First-principles data

Calculations on FeNiP4 (P2/m) with PBEsol yield a computed energy gap of 0.00 eV.
With optB88-vdW, we obtain for the (010) face of AlBN2 (Cm) (5.3 Å film) a computed energy gap of 1.99 eV.
With PBEsol, we obtain for an ultrathin sheet of Bi3SbS2Te4 a computed energy gap of 0.80 eV.
With PBEsol, we obtain for the (111) face of simple cubic Ge (4.6 Å film) a computed energy gap of 0.00 eV.
Calculations on the (001) face of ZrSb (P2_13) (11.2 Å film) with r2SCAN yield a computed energy gap of 0.00 eV.
Calculations on the (001) face of Ga2Al2SiO8 (C2/m) (7.5 Å film) with PBE0 yield a computed energy gap of 3.99 eV.
With rev-vdW-DF2, we obtain for a (001)-cut slab of NiAs2 (about 9 Å thick) a computed energy gap of 0.00 eV.
Calculations on the (010) face of PbHfS3 (Pnma) (5.7 Å film) with HSE06@PBE yield a computed energy gap of 2.73 eV.
Calculations on Pb3S2Se (I4/mmm) with PBE yield a computed energy gap of 0.44 eV.
Calculations on the (001) surface of rutile SnO2 (P42/mnm) (4.9 Å film) with HSEsol yield a computed energy gap of 1.84 eV. Experimentally, bulk SnO2 (P42/mnm) has an optical gap of 3.63 eV (powder, diffuse reflectance).
Calculations on the (010) face of Ge2N2O (Cmc2_1) (5.8 Å film) with HSE06@PBE yield a computed energy gap of 2.70 eV.
Calculations on CuAlTe2 (I-42d) with HSE06 yield a computed energy gap of 2.13 eV. Experiment gives it a band gap of 2.06 eV (chalcopyrite, 300 K).